cubic CuTi2S4: theory against experiment

Volume: calculated: PBEsol 17.16 Å³/atom; LDA 16.68 Å³/atom; SevenNet-0 (machine-learned potential) 17.98 Å³/atom | lab: 17.89 Å³/atom (293 K, diffraction)
Lattice constant a: calculated: PBEsol 9.874 Å | lab: 10.006 Å (293 K, diffraction)
Band gap: calculated: PBEsol 0.00 eV; LDA 0.00 eV | lab: 0 eV (a metal, no gap)